Simulation summary

Fe4Co4SiGe3 in Pm | GGA-PBEsol | net magnetic moment μ 0.82 μ_B/atom
schreibersite (Fe2NiP), (110)-oriented surface, 12.5 Å thick film | DFT-LDA | net magnetic moment μ 1.04 μ_B/atom
SrFeCoSi2 (100) in I-4m2, 7.9 Å thick film | r²SCAN | net magnetic moment μ 0.56 μ_B/atom
Co3Pt4Cu (110) in P4/mmm, 7.6 Å thick film | r²SCAN+rVV10 | net magnetic moment μ 0.96 μ_B/atom
Co4Ni3 (0001) in P63/m, 5.9 Å thick film | GGA-PBEsol | net magnetic moment μ 1.28 μ_B/atom
MgYCo3Cu in R3m | LAK | net magnetic moment μ 0.59 μ_B/atom
FeCo4Ge, slab model of the (100) surface, roughly 15 angstroms thick, using the ordered phase's crystallographic axes, outermost cobalt atoms replaced by iridium | r²SCAN | net magnetic moment μ 1.36 μ_B/atom
RhCo3Pt, (11-20) film, about 8 Å thick, with Cu for the outermost Rh | HSE | net magnetic moment μ 1.43 μ_B/atom
FeNb2S6 in C2/m | r²SCAN | net magnetic moment μ 0.27 μ_B/atom
Fe3Sn in Pm-3m | DFT-LDA | net magnetic moment μ 1.62 μ_B/atom [experiment: Fe3Sn (P63/mmc): net moment 1.7 μB/atom (at 2 K, by SQUID magnetometry, on a single crystal)]
Pt2Ni3 (110) in I4/mmm, 3.8 Å thick film | HSEsol (remark: doubtful: the cells may be in different spin or electronic states, so their differences needn't come from the stated change) | net magnetic moment μ 0.79 μ_B/atom
CdCoOS in P4/nmm | r²SCAN | net magnetic moment μ 0.65 μ_B/atom
Ca5MnP4 in Cm, (010) surface, 8.1 Å film | HSE12s (remark: not the ground state) | net magnetic moment μ 0.40 μ_B/atom
NdCuSi in P63/mmc | PBEsol+U+D3(BJ) | net magnetic moment μ 1.03 μ_B/atom
MnSe in P63mc, (10-10) surface, 3.6 Å film | SCAN+rVV10 (remark: not the ground state) | net magnetic moment μ 2.50 μ_B/atom
Nb5WMn4 (110) in P4/mmm, 6.5 Å thick film | GGA-PBEsol | net magnetic moment μ 0.39 μ_B/atom
VMoN (100) in P4/nmm, 7.2 Å thick film | r²SCAN (remark: doubtful) | net magnetic moment μ 0.19 μ_B/atom
SnMoO4 in I41md, (110) surface, 4.7 Å film | r²SCAN (remark: not the ground state) | net magnetic moment μ 0.00 μ_B/atom
WNbCr2C3 in Cm | HSEsol | net magnetic moment μ 0.48 μ_B/atom
CeRh2Ge2 (100) in I4/mmm, 4.1 Å thick film | LDA+SOC (remark: doubtful) | net magnetic moment μ 0.04 μ_B/atom
BaIr (11-20) in R-3m, 8.7 Å thick film | GGA-PBEsol (remark: doubtful) | net magnetic moment μ 0.07 μ_B/atom
Co3Zn in P4/mmm, (110) surface, 8.9 Å film | GGA-PBEsol | net magnetic moment μ 1.16 μ_B/atom
Zr3Fe2Ir in P4/mmm, (110) surface, 6.8 Å film | DFT-LDA | net magnetic moment μ 0.33 μ_B/atom
Ni8Al (001) in I4/mmm, 3.5 Å thick film | r²SCAN | net magnetic moment μ 0.55 μ_B/atom